Computed values

Q: What does MACE-MPA-0 (machine-learned potential) give for Na$_{2}$KPO$_{4}$ [#121]?
A: The V/N is 15 Å³ per atom.

Measurements on InTe (Fm-3m) find a volume of 29.22 Å³/atom (diffraction).
Q: What does r2SCAN meta-GGA give for indium telluride (InTe) [#225]?
A: The V/N is 30 Å³ per atom.

Task: estimate the rVV10 result for black P [Cmce] (-0.75% uniaxial strain along [100]).
Answer: density of states within about 0.2 eV of the Fermi energy 0.023 states/eV per atom, energy relative to the unstrained structure 0.556 meV per atom and uniaxial stress (tension positive) -1.156 GPa

Task: estimate the DFT-LDA result for scandium indium nitride (Sc$_{2}$In$_{2}$N) [#166].
Answer: calculated band gap E$_{g}$ 0.0 eV

Q: What does r2SCAN meta-GGA give for intermetallic Cd$_{2}$Ag$_{3}$ [#71] (uniaxial [001] strain of -3%) (remark: without LO-TO splitting)?
A: The maximum zone-center phonon frequency (no LO-TO splitting) is 139 1/cm.

Q: What does SevenNet-l3i5 (machine-learned potential) give for intermetallic FeRu$_{2}$Co$_{3}$Ga$_{6}$ [#12]?
A: The polycrystalline shear wave velocity is 2.239 km/s and the Debye temperature from elastic constants is 320.3 K.

Q: What does r2SCAN meta-GGA give for Na2CuAg3Cl6 [C2] (-2.4% biaxial strain in the (100) plane) (remark: doubtful: the cell's symmetry or starting geometry may have kept it from a lower structure)?
A: The calculated band gap E$_{g}$ is 1.3 eV.

Q: What does GFN1-xTB (tight binding) give for ordered Si$_{1.5}$Ge$_{0.5}$C [#119] (biaxial ε$_{∥}$ = +3%, (100) plane)?
A: The density of states within about 0.2 eV of the Fermi energy is 0.155 states/eV per atom.